According to DFT (PBEsol), tetragonal AlCu₂Ti (P4/mmm) has a net magnetic moment of 0.16 μB/atom. According to AM05, hexagonal NiSiV (P6₃/mmc) has a formation energy of -0.59 eV/atom. According to r2SCAN meta-GGA, rhombohedral MnS₆Y₂Zr (R3) ((10-10) biaxial strain, ε = +0.8%) has a largest spin moment on one atom of 4.418 μB, an energy relative to the unstrained cell of 0.879 meV/atom and a mean in-plane stress, positive in tension of 0.799 GPa. At the r2SCAN meta-GGA level, tetragonal BaHfNa₂Se₄ (I-42m) shows a mean electron effective mass of 2.42 m_e. According to r2SCAN meta-GGA, ZnCdSn2O6 (R3) has a volume of 11.9 Å³/atom. At the DFT (PBEsol) level, cubic LaCoO3 (Pm-3m) shows a volume of 10.8 Å³/atom. Experimentally, it has a volume of 11.15 Å³/atom (diffraction). At the DFT (PBEsol) level, tetragonal ReW₈ (I4/mmm) shows a formation energy of 0.02 eV/atom. According to HSE06 hybrid DFT, NiAs-type AlAs has a density of states within about 0.2 eV of the Fermi level of 0.141 states/eV per atom. At the DFT (PBEsol) level, MgCrCo2B4 (Pmmm) shows a bulk modulus of 192 GPa. At the r2SCAN meta-GGA level, orthorhombic AgAlCuPt (Pmmm) ((001) biaxial strain, ε = +0.8%) shows a volume of 14.5 Å³/atom. At the DFT (PBEsol) level, tetragonal YC2 (I4/mmm) (-1% uniaxial strain along [110]) shows a volume of 13.3 Å³/atom. When unstrained YC2 (I4/mmm) is measured, the volume is 13.95 Å³/atom (diffraction). According to vdW-DF-cx, tetragonal FeHfPd₆ (P4/mmm) has a density of states within about 0.2 eV of the Fermi level of 0.448 states/eV per atom, a spin polarisation near the Fermi level of -16.14 % and a largest spin moment on one atom of 3.318 μB. At the HSE06 hybrid DFT level, tetragonal CaGa₆Ni (P4/mmm) shows a formation energy of -0.38 eV/atom. At the AM05 level, orthorhombic In₂N₆Sc₃Y (Amm2) ((001) biaxial strain, ε = -3.6%) shows a calculated smallest direct gap of 0.819 eV. According to DFT (PBEsol), rhombohedral CaIn₂Pt₄Sn (R-3m) has an elastic constant C33 of 143.4 GPa, an elastic constant C44 of 6.09 GPa, a Poisson's ratio (Hill average) of 0.453, a longitudinal speed of sound in a polycrystal of 3.257 km/s, a transverse speed of sound in a polycrystal of 0.953 km/s and an elastic Debye temperature of 122.8 K. According to EAM (force field), trigonal Cu₂MoTi₃ (P-3m1) has a bulk modulus of 113 GPa. At the HSE06 hybrid DFT level, rhombohedral BaBiO3 (R-3) (+2.4% shear strain between [0001] and [11-20]) (remark: doubtful: the cells may differ in a second way, such as a distortion that only some of them made, so their differences needn't come from the stated change) shows a calculated band gap of 0.90 eV. According to HSE06 hybrid DFT, monoclinic Cu₉Zn₂ (C2/m) has a calculated band gap of 0.00 eV. According to PBEsol+DMFT, trigonal Hf₃NiPt₂Si₃ (P3m1) has a largest lasting moment of a d shell in the paramagnet of 0.000 μB and a largest instantaneous moment of a d shell of 1.020 μB. At the DFT-LDA level, triclinic Mg₂O₇SrTi₂ (P1) (Cm ordering, 67% unlike pairs) (remark: doubtful: it includes the strain energy of another functional's geometry) shows an energy relative to the Imm2 order of 133.1 meV/atom. At the HSE06 hybrid DFT level, RbPbBi (P63mc) (+1% biaxial strain in the (11-20) plane) shows a strain normal to the (11-20) plane of -0.700 %. According to DD-RSH-CAM, Pb2GeO4 (I4/mmm) has a calculated smallest direct gap of 3.732 eV and a median energy of the optical transitions of 7.521 eV. According to r2SCAN meta-GGA, tetragonal Fe₅Ni₂PdPt₂ (P4/mmm) has a calculated band gap of 0.00 eV. According to DFT (PBEsol), triclinic CHfN₂Ti₃ (P1) has a density of states within about 0.4 eV of the Fermi level of 0.348 states/eV per atom.